DFT results

tin sulfide (SnS$_{2}$) (space group Fd$\bar{3}$m, cubic), (001)-oriented surface, 5.3-Å-thick slab
functional: HSE06@PBE
ionization potential: 6.6 eV
experiment: SnS2 (2H polytype, hexagonal layered, P-3m1): ionisation energy = 6.44 eV (single crystal, (001) face, 300 K, XPS valence band and secondary electron cut-off)

ordered BiBr$_{1.5}$I$_{1.5}$, nanosheet
functional: HSE06@PBE
remark: doubtful
ionization potential: 7.3 eV